| compound | symmetry | case | theory | remark | result | experimental value |
|---|---|---|---|---|---|---|
| orthorhombic ordered Sn₀.₂₅Si₀.₇₅ | Fmm2 | (010)-oriented surface, H-passivated thin film, t = 19.2 Å | RPBE | - | CBM depth below vacuum 3.63 eV | - |
| orthorhombic Ga₂BAs₃ | Imm2 | (100)-oriented surface, 7.6 Å thick film | PET-OMat-S (machine-learned potential) | - | surface energy σ 0.54 J/m² | - |
| rhombohedral TiHfCN | R3m | (112̄0)-oriented surface, 4.7 Å thick film | GGA-PBEsol | - | electronic density of states near the Fermi level (within about 0.2 eV) 0.348 states/eV per atom | - |
| TaNbC2 | P4/mmm | Ti substituting for Ta, 25% Ti | GGA-PBEsol | - | electronic density of states near the Fermi level (within about 0.4 eV) 0.337 states/eV per atom | - |
| monoclinic ordered Si₀.₅Sn₀.₅ | Cm | - | PET-OMat-S (machine-learned potential) | - | ΔEf 0.14 eV/atom | - |
| tetragonal Ti₃CN₂ | I4/mmm | (001)-oriented surface, 19.1 Å thick film | RPBE | doubtful: it includes the strain energy of another functional's geometry | surface energy σ 0.77 J/m² | - |
| triclinic Ca-Cu-Al-Sn compound Ca₆Cu₃Al₁₉Sn₂ | P1 | dopants on nearby sites | AM05 | - | electronic density of states near the Fermi level (within about 0.4 eV) 0.292 states/eV per atom | - |
| tetragonal ordered Hf₀.₅Zr₀.₅O₂ | P4̄m2 | Ti substitutional on Zr (Ti_Zr), on 1 of 4 sublattice sites | PET-OMat-S (machine-learned potential) | - | substitution energy 1.53 eV | - |
| orthorhombic Pd-Au-Sn compound PdAuSn₈ | C222 | (010)-oriented surface, 11.5 Å thick film | revPBE | - | work function 3.92 eV | - |
| monoclinic MgZn₅S₃Te₃ | Pm | Ga substitutional on Zn (Ga_Zn) (site 2 of 5), on 1 of 10 sublattice sites | r²SCAN | - | substitution energy 1.49 eV | - |
| rock-salt KCl | Fm-3m | - | r²SCAN | - | average volume per atom 31.1 Å³/atom | volume 31.15 Å³/atom (diffraction) |
| tetragonal In-Sn compound InSn | P4/mmm | (110)-oriented surface, 4.7 Å thick film | GGA-PBE | - | work function 4.27 eV | - |
| rhombohedral ordered Cd₀.₂₅Mg₀.₇₅S₀.₇₅Se₀.₂₅ | R3m | - | WC | - | average electron effective mass 0.21 m_0 | - |
| MnP-type NiSi | Pnma | Ge substituting for Si, 25% Ge | LDA | - | electronic density of states near the Fermi level (within about 0.4 eV) 0.285 states/eV per atom | - |
| Cu3AgO2 | R-3m | - | optB88-vdW | - | average volume per atom 14.6 Å³/atom | - |
| corundum-type indium oxide | R3̄c | (0001)-oriented surface, 9.7 Å thick film | HSE06@PBE | - | CBM depth below vacuum 4.65 eV | In2O3 (Ia-3): electron affinity 4.5 eV |
| gallium phosphide | - | (110)-oriented surface, 9.6 Å thick film | HSE06@PBE | - | ionization energy 5.75 eV | ionisation energy 6.01 eV ((110) face) |
| MgGeBr₆ | - | Sn substitutional on Ge (Sn_Ge) in a sheet, on 1 of 4 sublattice sites | HSE06@PBE | - | CBM depth below vacuum 5.42 eV | - |
| alpha-TeO2 | P41212 | neutral Te vacancy, 24-atom cell | r²SCAN | - | average outward displacement of the defect's nearest neighbors 0.369 Å; largest displacement magnitude among host-lattice atoms 1.176 Å | - |
| Ti3Pd5 | P4/mmm | (110) surface, 4.7 Å film | GGA-PBE | - | calculated E_gap 0.00 eV | - |
| YRu2Si2 | I4/mmm | (100) surface, 8.3 Å film | WC | - | calculated E_gap 0.00 eV | - |
| PbS | - | (001) film, about 12 Å thick, with Cd for the outermost Pb | rVV10 | - | CBM depth below vacuum 4.91 eV | - |
| orthorhombic tantalum niobium nitride Ta₂NbN₃ | Amm2 | - | GGA-PBEsol | - | average volume per atom 10.7 Å³/atom | - |
| orthorhombic Ti-Pt-Al compound Ti₄PtAl₇ | Pmmm | - | GGA-PBE | - | unit-cell parameter a 3.910 Å; b-axis length 3.960 Å; length of lattice vector c 12.24 Å | - |
| orthorhombic Fe-Co compound Fe₃Co | Cmmm | (010)-oriented surface, 8.1 Å thick film | GGA-PBE | - | net magnetic moment μ 2.41 μ_B/atom | - |
| Cd3ZnTe2Se2 | Cmm2 | - | SevenNet-0 (machine-learned potential) | - | ΔEf -0.55 eV/atom | - |
| tetragonal Ta-Co compound Ta₂Co | I4/mcm | Fe substitutional on Co (Fe_Co), 12.5% Fe-doped, under -1% (001) epitaxial strain | GGA-PBE | - | electronic density of states near the Fermi level (within about 0.4 eV) 0.947 states/eV per atom | - |
| WSSe | P-3m1 | sheet, 1 layer | PBE+D3(BJ) | - | calculated minimum vertical band gap 1.818 eV | WSSe (alloy, P63/mmc): optical gap 1.77 eV (1 layer, micro-photoluminescence peak) |
| antifluorite Mg2Ge | Fm-3m | (111) surface, 18.4 Å film | HSE06+D3(BJ) | - | CBM depth below vacuum 2.71 eV | - |
| rhombohedral copper chromium disulfide | R3m | Te substitutional on S (Te_S) (4-fold site), on 1 of 14 sublattice sites | revTPSS | - | total spin magnetic moment of the cell 21 Bohr magnetons; max. atomic spin moment ms 2.892 Bohr magnetons | - |
| ScBi2AlO6 | R3 | neutral Al vacancy, 40-atom cell | GGA-PBEsol | doubtful | total spin magnetic moment of the cell 0.916 Bohr magnetons | - |
| rhombohedral ordered ZnS₀.₆Se₀.₄ | R3m | (112̄0)-oriented surface, 3.9 Å thick film | GGA-PBEsol | - | surface energy σ 0.36 J/m² | - |